## In2Al4N5As in Cm
GGA-PBEsol results
ΔHf: -0.69 eV per atom

## chalcostibite copper antimony disulfide, (100) in-plane biaxial strain of +2.4%
GGA-PBEsol results
remark: without LO-TO splitting
ω_max(Γ): 323 cm⁻¹
experimental value: CuSbS2 (orthorhombic chalcostibite, Pnma): highest zone-centre phonon = 332 cm⁻¹ (film, Raman spectroscopy)

## Rh5Mo in P-62m, No. 189
r²SCAN results
electronic DOS in a window of about ±0.2 eV centered on the Fermi energy: 1.088 states/eV per atom
Drude plasma energy ħω_p averaged over directions: 5.294 eV
basal-plane Drude plasma energy ħω_p: 4.702 eV
ħω_p,c: 6.313 eV
product of resistivity and electron mean free path, averaged over directions: 7.596 10⁻¹⁶ Ω m²
basal-plane resistivity scaling figure of merit (ρ0λ): 10.23 10⁻¹⁶ Ω m²

## Ga3Ni2Co in P4/mmm, No. 123
r²SCAN results
length of lattice vector a: 2.813 Å
lattice constant c: 8.938 Å
volumetric mass density: 9.050 g/cm^3
nearest-neighbor distance averaged over all atoms: 2.480 Å

## AlIn5As3P3 in P3m1, No. 156
GGA-PBEsol results
frequency of the lowest Γ-point optical mode (negative values denote imaginary frequencies): 30.53 cm⁻¹

## OsHBr6 in C2/m
mBEEF results
largest single-site spin moment (m_max): 1.804 μB

## Zn4Pt3Rh in P4/mmm, No. 123, +1.5% [100]/[001] shear strain
HSE results
computed energy band gap: 0.00 eV

## InPdCa2 in Cmmm, No. 65
HSE results
volume: 25.4 Å^3/atom

## InAl3Ni2 in Pn-3m, No. 224
MS1 results
ΔHf: -0.33 eV per atom

## NiRu3Y2 in R-3m, No. 166
PET-OMat-S (machine-learned potential) results
volume: 17.2 Å^3/atom

## HfW2O8 (hafnium tungstate) in P-3m1, No. 164
HSE06+D3 results
length of lattice vector a: 5.844 Å
lattice constant c: 6.191 Å
volumetric mass density: 6.115 g/cm^3
nearest-neighbor distance averaged over all atoms: 1.790 Å

## Al4PdCu3Zr4 in P2/m, No. 10
SevenNet-l3i5 (machine-learned potential) results
isotropic aggregate VS: 2.949 km/s
elastic-constant Debye temperature TD: 383.8 K

## TiCu2Ag2Te4 in I-42m, No. 121
PET-MAD-S 1.6 (machine-learned potential) results
frequency of the lowest Γ-point optical mode (negative values denote imaginary frequencies): 43.74 cm⁻¹

## ZnTeO4 in P2/c, No. 13, (010) in-plane biaxial strain of +3.6%
HSE results
length of lattice vector a: 4.891 Å
b-axis lattice constant: 5.505 Å
lattice constant c: 5.218 Å
volumetric mass density: 6.094 g/cm^3
nearest-neighbor distance averaged over all atoms: 1.938 Å
shortest bond length from O to its first coordination sphere: 1.857 Å

## SnInNb6 in Pm-3, No. 200, -2% strain applied along the [001] axis
r2SCAN+rVV10 results
remark: doubtful
ΔE vs. the undeformed cell: 2.992 meV atom⁻¹

## Cs2Ge2O3 in R-3m, No. 166
GGA-PBEsol results
direction-averaged hole mass mh (harmonic mean): 0.233 m₀
G_Hill: 21.12 GPa
Young's modulus (Voigt–Reuss–Hill average): 50.81 GPa
C11: 102.5 GPa
C12: 25.85 GPa